First-principles data

Formula, Space group, System, experimental value, Functional, Remark, net magnetization [μB per atom]
Fe1 Pt4 Zn3, I4/mmm, -, -, rMS-RPBEl, -, 0.49
Mn1 Pd5 Si1, P4/mmm, (001) in-plane biaxial strain of +3.6%, -, MS1, -, 0.61
Cr2 Sb1 Te6, P-31m, -, -, PBEsol, -, 0.51
Ag1 Au1 Er1, I4mm, -, -, PBEsol+SOC, -, 0.80
nickel(II) perrhenate, P-3, 120° spin spiral, -, HSE06, -, 0.00
Co2 Pt2 Rh3, C2/m, -, -, HSE06, -, 1.16
vanadium(IV) oxyfluoride, Imm2, ↑↓↑↓ spin order, -, r2SCAN+D3(BJ), -, 0.00
Ag2MnSeO6, R3, spins up-up-down, -, BLYP, -, 0.10
Au1 Mn1 S2, P2/c, -, -, LDA, -, 0.50
Ag4 Ni5, I4/m, -, -, PBEsol, -, 0.19
rutile vanadium(IV) oxide, -, shear strain of +3.38% between the [110] and [001] directions, -, PBEsol, -, 0.33
L12 FePt3, -, -, "Fe0.25Pt0.75 (alloy, Fm-3m): saturation moment per atom 0.94 μB (4.2 K, magnetization)", WC, not the ground state, 1.08